| Formula | Space group | observed | Functional | Volume [A^3/atom] |
|---|---|---|---|---|
| Ba5Al5Pb | P-6m2 | - | r²SCAN | 32.8 |
| Ba3Ga3N5 | C2/c | volume 17.38 Å³/atom (293 K, diffraction) | PBE0 | 17.3 |
| YMo₂Al₄ | I4/mmm | - | r²SCAN | 17.2 |
| Pd₇Se₂ | P2₁/c | volume 15.45 Å³/atom (diffraction) | r²SCAN+rVV10 | 15.6 |